## Ga2Al8As5P5 (P1)
HSE06 results
formation energy from the elements: -0.63 eV atom⁻¹

## Ti2TaMoC4 (I-4m2)
r²SCAN results
formation energy from the elements: -0.71 eV atom⁻¹

## Li8TlPb2BiO12 (C2)
r²SCAN results
formation energy from the elements: -1.55 eV atom⁻¹

## MgHfNb6O11 (P21/m)
r2SCAN0 results
formation energy from the elements: -2.75 eV atom⁻¹

## 4Hc-tantalum diselenide
rev-vdW-DF2 results
formation energy from the elements: -0.81 eV atom⁻¹

## KPdVO4 (P-1)
r2SCAN+rVV10 results
formation energy from the elements: -1.91 eV atom⁻¹

## SnV9O25 (P-1)
r2SCAN+U results
formation energy from the elements: -2.18 eV atom⁻¹

## Er3Zn4Si4 (C2/m)
r²SCAN results
formation energy from the elements: -0.55 eV atom⁻¹

## Cs2Mo3O10 (C2/c)
r²SCAN results
formation energy from the elements: -2.22 eV atom⁻¹
observed: formation enthalpy = -3075 kJ/mol (monoclinic, powder, 298.15 K, solution calorimetry)

## Ge3Te2O12 (R-3)
HSE06 results
formation energy from the elements: -1.25 eV atom⁻¹

## Li2PrBO4 (I-42m)
r²SCAN results
formation energy from the elements: -2.76 eV atom⁻¹

## Hf6C2N5 (P-3m1)
r²SCAN results
formation energy from the elements: -1.46 eV atom⁻¹

## tetragonal LaVO4 (I41/amd)
r²SCAN results
formation energy from the elements: -3.29 eV atom⁻¹

## Ag2HfO3 (P6322)
r²SCAN results
formation energy from the elements: -1.93 eV atom⁻¹

## bismuth trioxide (Bi2O3) (Pa-3), no spin
r²SCAN results
formation energy from the elements: -1.25 eV atom⁻¹
observed: Bi2O3 (P21/c): formation enthalpy = -570.7 kJ/mol, or -1.183 eV/atom (298 K)

## Ba7Ta6O21 (P63/mmc)
r2SCAN+rVV10 results
formation energy from the elements: -3.31 eV atom⁻¹